According to MACE-MPA-0 (machine-learned potential), an atomically thin sheet of ZrS$_2$ has a lowest optical phonon at the zone centre (negative if imaginary) of 169.5 cm⁻¹.
At the LDA level, Sc$_2$YN$_3$ (P2$_1$/m, #11) (remark: doubtful: it includes the strain energy of another functional's geometry) shows an energy relative to the P2/m order of -18.52 meV/atom.
At the PBEsol+U level, cubic PrO$_2$ (at 12 GPa) shows a volume of 13 Å³ per atom. As measured, PrO2 (Fm-3m) at ambient pressure has a volume of 13.08 Å³/atom (diffraction).
At the rVV10 level, B1 PbTe shows a volume of 36 Å³ per atom. Experiment gives it a volume of 33.60 Å³/atom (diffraction).
At the PBE level, PtMnCu$_2$S$_4$ (I-42m, #121) shows a magnetic moment of 0.3 μB per atom.
According to PBEsol, ZrTi$_2$SrO$_6$ (P4/mmm, #123) (at 12 GPa) has a volume of 11 Å³ per atom.
According to optB88-vdW, Au$_2$CsBr$_3$ (Cmcm, #63) has a calculated band gap of 1.3 eV.
According to PBE, AlLaLi$_2$ (Fm-3m, #225) has a bulk modulus of 40 GPa.